- MoF5 in C2/m: MS2 V/N 16.6 Å³/atom; vs measured: volume 14.65 Å³/atom (diffraction)
- FeB-type HfSi in #62: optB88-vdW V/N 17.2 Å³/atom; vs measured: volume 16.97 Å³/atom (diffraction)
- LaCu2 in #191: revTPSS V/N 20.0 Å³/atom; vs measured: volume 20.81 Å³/atom (diffraction)
- eulytite-type Bi4Ge3O12: DFT (PBEsol) V/N 15.2 Å³/atom; vs measured: volume 15.34 Å³/atom (diffraction)
- PrPt in Pnma: AM05 V/N 23.7 Å³/atom
- Pd2ZrSn in #225: RPBE V/N 18.7 Å³/atom
- YNiAl2 in #63: MACE-MPA-0 (a learned potential that was trained on PBE), at its own relaxed structure and not DFT's V/N 17.8 Å³/atom
- SrO2 in #139: r²SCAN+rVV10 V/N 13.7 Å³/atom; vs measured: volume 13.76 Å³/atom (diffraction)
- zinc-blende CdSe in F-43m: optB88-vdW V/N 29.4 Å³/atom; vs measured: CdSe (P63mc): volume 28.05 Å³/atom (diffraction)
- cubic BAs in F-43m: PBE+D3 V/N 13.5 Å³/atom; vs measured: volume 13.63 Å³/atom (diffraction)
- Pd2HfIn in Fm-3m: BEEF-vdW V/N 18.2 Å³/atom
- rock-salt CsF in #225: DFT (PBEsol) V/N 26.4 Å³/atom; vs measured: volume 27.11 Å³/atom (diffraction)